{"formula": "Au4Ag5In", "case": "(100) film, about 7 Å thick (on the ordered crystal's own axes), with Li for the outermost Ag", "xc": "LDA", "work function [eV]": 3.94}
{"formula": "Ga2InNi2", "case": "(10-10)-oriented slab, ca. 11 Å thick, in the ordered crystal's own setting, outermost Ga sites occupied by Zn", "xc": "LDA", "work function [eV]": 4.74}
{"formula": "Mo3W2Nb4", "sg": "P-3m1", "case": "(11-20) face, 6.8 Å thin film", "xc": "HISS", "work function [eV]": 4.79}
{"formula": "Al5CuIr4", "sg": "P4/mmm", "case": "(1 1 0) face, 8.4 Å thin film", "xc": "r2SCAN", "work function [eV]": 5.04}
{"formula": "Ni4Co3V", "sg": "I4/mmm", "case": "(1 0 0) face, 8.6 Å thin film", "xc": "r2SCAN", "remark": "doubtful", "work function [eV]": 4.52}
{"formula": "Zn5Pd6Hf", "sg": "Cmmm", "case": "(0 1 0) face, 12.0 Å thin film", "xc": "HSE12", "work function [eV]": 4.23}
{"formula": "Pt7SnSb2", "sg": "I4/mmm", "case": "(100) surface, 4.0 Å film", "xc": "r2SCAN", "remark": "doubtful", "work function [eV]": 5.09}
{"formula": "PdPt2", "sg": "I4/mmm", "case": "(1 1 0) face, 7.8 Å thin film", "xc": "r2SCAN+D3(BJ)-ATM", "work function [eV]": 5.46}
{"formula": "SnAuPd3", "sg": "C2/c", "case": "(0 0 1) face, 9.2 Å thin film", "xc": "vdW-DF-cx", "work function [eV]": 4.90}
{"formula": "CoFe6", "sg": "R-3m", "case": "(0001) face, 11.3 Å thin film", "xc": "HSE06", "work function [eV]": 3.37}
{"formula": "Ir2PdGa3", "sg": "P4/mmm", "case": "(101) surface, 8.4 Å film", "xc": "r2SCAN+SOC", "work function [eV]": 4.35}
{"formula": "SnZr4C2Se", "sg": "P-6m2", "case": "(11-20) face, 6.8 Å thin film", "xc": "r2SCAN", "work function [eV]": 3.27}
{"formula": "Ni2ScB2C", "sg": "I4/mmm", "case": "(1 0 0) face, 10.0 Å thin film", "xc": "PBEsol", "work function [eV]": 4.55}
{"formula": "Al2NiRu2", "sg": "I4mm", "case": "(1 1 0) face, 4.2 Å thin film", "xc": "optB86b-vdW", "work function [eV]": 4.89}
{"formula": "pyrite PdSe2", "case": "(0 1 0) face, 9.0 Å thin film", "xc": "PBEsol", "work function [eV]": 4.76, "experiment": "PdSe2 (puckered pentagonal layered, Pbca): work function 4.88 eV (film, 20 layers, Kelvin probe force microscopy)"}
{"formula": "purple plague (Al2Au)", "case": "(3 1 1) face, 12.7 Å thin film", "xc": "r2SCAN+SOC", "work function [eV]": 4.70}
{"formula": "YSi2", "case": "(10-11) film, about 8 Å thick", "xc": "HISS", "remark": "doubtful", "work function [eV]": 4.10}
{"formula": "CrTa4", "case": "(100)-oriented slab, t_film ≈ 7 Å, surface ∥ parent {210}_cubic, outermost Ta → V", "xc": "r2SCAN", "remark": "doubtful", "work function [eV]": 3.80}
{"formula": "La3Ti2N6", "sg": "I4/mmm", "case": "(101) surface, 11.6 Å film", "xc": "HSE06", "work function [eV]": 4.36}
{"formula": "WMo2Ge4Si2", "sg": "Fmm2", "case": "(110) surface, 8.0 Å film", "xc": "HSE06", "work function [eV]": 4.76}
{"formula": "Mo2Y2Ge2C", "sg": "C2/m", "case": "(1 0 0) face, 13.7 Å thin film", "xc": "r2SCAN", "work function [eV]": 3.47}
{"formula": "Sn4AgCo2", "sg": "R-3m", "case": "(10-11) face, 10.7 Å thin film", "xc": "HISS", "work function [eV]": 4.54}
{"formula": "IrYb", "case": "(110)-oriented slab, roughly 12 Å in thickness, outermost Ir sites occupied by Ag", "xc": "LDA", "work function [eV]": 3.62}
{"formula": "Ba4AsP", "sg": "P4/mmm", "case": "(1 0 1) face, 13.2 Å thin film", "xc": "PBEsol", "work function [eV]": 2.04}
{"formula": "PdSr2", "sg": "I4/mcm", "case": "(1 0 1) face, 5.1 Å thin film", "xc": "LDA", "work function [eV]": 1.68}
{"formula": "HfIrCuAl", "sg": "F-43m", "case": "(110) surface, 8.8 Å film", "xc": "vdW-DF-cx", "work function [eV]": 3.91}
{"formula": "InPt4", "sg": "Imma", "case": "(0 0 1) face, 6.9 Å thin film", "xc": "SOGGA", "work function [eV]": 4.70}
{"formula": "Mo2TaTi", "sg": "Cmcm", "case": "(0 0 1) face, 9.0 Å thin film", "xc": "r2SCAN+SOC", "work function [eV]": 4.64}
{"formula": "RhNb", "sg": "Pmma", "case": "(1 0 0) face, 6.8 Å thin film", "xc": "SG4", "work function [eV]": 4.51}
{"formula": "CuRbFCl2", "sg": "I4/mcm", "case": "(1 0 0) face, 3.6 Å thin film", "xc": "r2SCAN+D4", "work function [eV]": 6.08}
{"formula": "In2VZr3C2", "sg": "P3m1", "case": "(11-20) face, 6.5 Å thin film", "xc": "HSE06", "work function [eV]": 3.25}
{"formula": "IrUSi3", "sg": "I4mm", "case": "(1 0 0) face, 6.2 Å thin film", "xc": "LDA", "work function [eV]": 4.44}